Q: What does SevenNet-l3i5 (machine-learned potential) give for α-VIr in Cmmm, orthorhombic (remark: doubtful: it relaxed to a cell whose proportions differ from the given one's by over 8%)?
A: The mean atomic volume is 13.9 Å^3/atom.
When it is measured, the volume is 13.67 Å³/atom (diffraction).

Q: What does LDA give for AgCdInSe3 in Cm, monoclinic?
A: The mean atomic volume is 27.0 Å^3/atom.

Task: estimate the r2SCAN result for CaSrNF in R3m, rhombohedral.
Answer: mean atomic volume 17.7 Å^3/atom

Task: estimate the PBEsol result for Mo3In in Cmmm, orthorhombic.
Answer: mean atomic volume 16.6 Å^3/atom

Task: estimate the r2SCAN+D3(BJ)-ATM result for Ba2Mg2SeS3 in Pmm2.
Answer: mean atomic volume 25.9 Å^3/atom

Q: What does MACE-MPA-0 (machine-learned potential) give for IrGaS in Pmn21, orthorhombic?
A: The mean atomic volume is 16.9 Å^3/atom.

Task: estimate the PET-MAD-S 1.6 (machine-learned potential) result for Mg2STe in R3m, rhombohedral (ε_biax = +4.5% in the (0001) plane).
Answer: mean atomic volume 29.4 Å^3/atom

Q: What does HSE06 give for CuHg2GaTe2S2 in C2, monoclinic?
A: The mean atomic volume is 26.5 Å^3/atom.

Task: estimate the MACE-MPA-0 (machine-learned potential) result for Ir2RhAl3 in Cmmm, orthorhombic (ε_biax = -2% in the (001) plane).
Answer: mean atomic volume 13.4 Å^3/atom

Q: What does PBEsol give for Ti4ZnCoN2 in Amm2, orthorhombic (ε_biax = +2.4% in the (010) plane)?
A: The mean atomic volume is 12.2 Å^3/atom.

Task: estimate the OFR2 result for TiRuCu2 in P4/mmm.
Answer: mean atomic volume 12.8 Å^3/atom

Task: estimate the vdW-DF3-opt1 result for Mo3S5Te in P3m1.
Answer: mean atomic volume 18.6 Å^3/atom

Task: estimate the CHGNet 0.3.0 (machine-learned potential) result for Mn2CoGe in F-43m, cubic (uniaxially strained by +0.75% along [001]).
Answer: mean atomic volume 11.9 Å^3/atom

Task: estimate the HSE06 result for Rh3AsP in I212121, orthorhombic.
Answer: mean atomic volume 14.3 Å^3/atom

Q: What does PBEsol give for α-Ti in P63/mmc (+1% uniaxial strain along [11-20])?
A: The mean atomic volume is 16.8 Å^3/atom.
Experiment gives unstrained Ti (P63/mmc) a volume of 17.64 Å³/atom (diffraction).

Task: estimate the PBEsol result for AlTe in Fm-3m, cubic.
Answer: mean atomic volume 24.2 Å^3/atom